| Crystal | Symmetry | System | Theory | Remark | Result | measured |
|---|---|---|---|---|---|---|
| WZ indium arsenide | - | (10-10) face, 11.3 Å thick film | RPBE | doubtful: it includes the strain energy of another functional's geometry | surface energy 0.34 J m-2 | InAs (F-43m): surface energy 0.43 J/m² (single crystal, (110) face, indentation) |
| HfMoCN | P3m1 | (11-20) surface, 5.9 Å film | DFT (LDA) | - | N(E) within ~0.2 eV of E_F 0.603 states/eV per atom | - |
| trigonal Ta2ZrC3 | P-3m1 | (10-10) face, 5.5 Å thick film | DFT-r2SCAN | - | work function 4.58 eV | - |
| WCo3 | Pm-3m | (111) surface, 4.1 Å film | DFT-PBE | - | mean nearest-neighbor separation 2.398 Å; film thickness (nucleus to nucleus) 2.046 Å; shortest interatomic distance 2.398 Å | - |
| monoclinic VTiSi4 | P21/m | point defect Cr_V, on 1 of 4 sublattice sites | DFT-PBEsol | doubtful: it includes the strain energy of another functional's geometry | energy of substitution 0.90 eV | - |
| orthorhombic TiHfSi2 | Pmn21 | (100) face, 5.5 Å thick film | DFT-PBE | - | N(E) within ~0.2 eV of E_F 0.491 states/eV per atom | - |
| tetragonal Ni2Fe | I4/mmm | (100) face, 5.0 Å thick film | DFT-PBE | - | net spin moment 1.42 μB/atom | - |
| tetragonal CdSrSi3 | I4mm | (100) face, 9.3 Å thick film | PET-MAD-S 1.6 (machine-learned potential) | - | surface energy 0.49 J m-2 | - |
| monoclinic CdZnMg4O6 | Cm | - | WC | - | calculated band gap 2.11 eV | - |
| hexagonal tungsten disulfide | P63/mmc | free-standing 2D crystal, 1L nanosheet | rVV10 | - | electron affinity (EA) 3.87 eV | WS2 (R3m): electron affinity 3.62 eV (film, 1 layer, inverse photoemission with UPS) |
| 4H-zinc sulphide | - | point defect Ga_Zn (site 2 of 2), 1-in-16 doping, with +1.6% equibiaxial strain parallel to (0001) | HSEsol | - | calculated gap between the highest occupied and lowest unoccupied levels 0.000 eV | - |
| orthorhombic InSc3N4 | Cmmm | point defect v_Sc (q = 0) (site 1 of 2), 32-atom cell, chemical potentials of the pure elements | DFT-r2SCAN | doubtful: it includes the strain energy of another functional's geometry | E_form 9.91 eV | - |
| orthorhombic PdPtGe2 | Pmc21 | (010) face, 12.3 Å thick film | DFT-PBEsol | - | surface energy 1.84 J m-2 | - |
| cubic MgCa3F8 | Pm-3m | - | MACE-MPA-0 (machine-learned potential) | - | cell volume per atom 13.2 Å³/atom | - |
| C15 Al2Ca | Fd-3m | - | TPSS | - | N(E) within ~0.4 eV of E_F 0.514 states/eV per atom | - |
| CdGa2GeN4 | I-4 | Hg substituting for Cd, under +1.5% of biaxial strain in the (001) plane, 1 in 4 | DFT-PBEsol | - | energy of substitution 1.22 eV | - |